DFT results

When BaTe (Fm-3m) is measured, the volume is 42.62 Å³/atom (diffraction). According to PET-OMAD-S (machine-learned potential), BaTe (Pm-3m) has a volume of 36 Å³ per atom.
At the r2SCAN-L level, BeCN2 (I-4m2) shows a volume of 9 Å³ per atom.
At the PET-OMAD-S (machine-learned potential) level, ScInAl2N4 (R-3m) (-2.4% (0001) biaxial strain) shows a volume of 10 Å³ per atom.
At the DFT (LDA) level, HfSn3S3Se5 (P3m1) shows a volume of 23 Å³ per atom.
According to DFT (PBEsol), Be2Zn3Se4Te (Imm2) has a volume of 21 Å³ per atom.
According to rVV10, NaSbOCl4 (C2/m) has a volume of 23 Å³ per atom.
According to DFT (r2SCAN), TaNb2Au6Al3 (Cmmm) has a volume of 17 Å³ per atom.
At the PET-OMAD-S (machine-learned potential) level, MgAuCu2 (I-4m2) shows a volume of 14 Å³ per atom.
At the hybrid DFT (HSE06) level, CdMg2S2Se (R3m) shows a volume of 25 Å³ per atom.
At the DFT (r2SCAN) level, ZrTiPbN2 (Cmcm) shows a volume of 18 Å³ per atom.
According to HISS, Cu4Mg2SiGeS8 (Pm) has a volume of 19 Å³ per atom.
In the lab, GaSe (P63/mmc) shows a volume of 24.13 Å³/atom (diffraction). At the rev-vdW-DF2 level, γ′-GaSe (R-3m) shows a volume of 25 Å³ per atom.
At the hybrid DFT (HSE06) level, Sr2PtH4 (I4/mmm) shows a volume of 15 Å³ per atom.
According to AM05, Al4Sb3As (R-3m) (at 3 GPa) has a volume of 21 Å³ per atom.
According to DFT (LDA), LaRuZnB2 (I-4m2) has a volume of 14 Å³ per atom.
According to r2SCAN+D3(BJ), TeBr3 (Cm) (at 1 gigapascals) has a volume of 32 Å³ per atom.
At the DFT (LDA) level, SrMgAg5 (I-4m2) shows a volume of 19 Å³ per atom.
At the hybrid DFT (HSE06) level, LaNiSb2 (P4/nmm) shows a volume of 24 Å³ per atom.
According to GFN1-xTB (tight binding), ordered InAs0.8Sb0.2 (I-4m2) has a volume of 29 Å³ per atom.
At the SevenNet-l3i5 (machine-learned potential) level, VMn3Ge2C2 (P3m1) shows a volume of 11 Å³ per atom.
According to DFT (PBEsol), Ti2Ag (I4/mmm) has a volume of 17 Å³ per atom.
At the DFT (PBEsol) level, GaAl2PAs2 (I-4m2) (+1% [001] uniaxial strain) shows a volume of 22 Å³ per atom.
According to DFT (PBEsol), Hf5ZrO3 (P31m) has a volume of 15 Å³ per atom.
According to PET-MAD-S 1.6+D3(BJ) (machine-learned potential), Mg2TaN3 (C2/c) has a volume of 12 Å³ per atom.